DFT results

| Compound | Symmetry | System | Theory | V/N [Å³/atom] | observed |
|---|---|---|---|---|---|
| FePdSb4 | P2/m | - | r²SCAN+rVV10 | 21.6 | - |
| CoMnO3(OH) | Pm | - | r²SCAN+rVV10 | 7.8 | - |
| Pd5Ag2Si3 | P-1 | - | r2SCAN | 14.9 | - |
| Cu3CdSbS5 | Pmn21 | - | r²SCAN+rVV10 | 20.2 | - |
| CuTe | C2/m | no spin | r²SCAN+rVV10 | 22.9 | CuTe (Pmmn): volume 21.37 Å³/atom (diffraction) |
| NbV2Se2 | I4/mmm | - | r²SCAN+rVV10 | 17.7 | - |
| CaSc2Si2 | Cmce | - | PBEsol | 21.0 | - |
| MgCoS2 | I-42d | - | r²SCAN+rVV10 | 20.2 | - |
| ZnRu2O5 | Cc | - | r2SCAN | 10.7 | - |
| Mg2Fe2Tc2O9 | P-3c1 | - | HSE06 | 10.3 | - |
| HoCoFeCl7 | P-1 | - | r²SCAN+U+rVV10 | 25.2 | - |
| Fe3IrCd | Cmcm | - | r2SCAN | 14.7 | - |
| IrAl2 | Fm-3m | - | r2SCAN | 16.7 | - |
| Li2Ni5MnO8 | P42/mmc | - | r²SCAN+U | 8.9 | - |
| SrCaSi | Pnma | - | r2SCAN | 33.7 | volume 30.63 Å³/atom (diffraction) |
| MgV4O5 | C2/m | - | r²SCAN+U | 11.1 | - |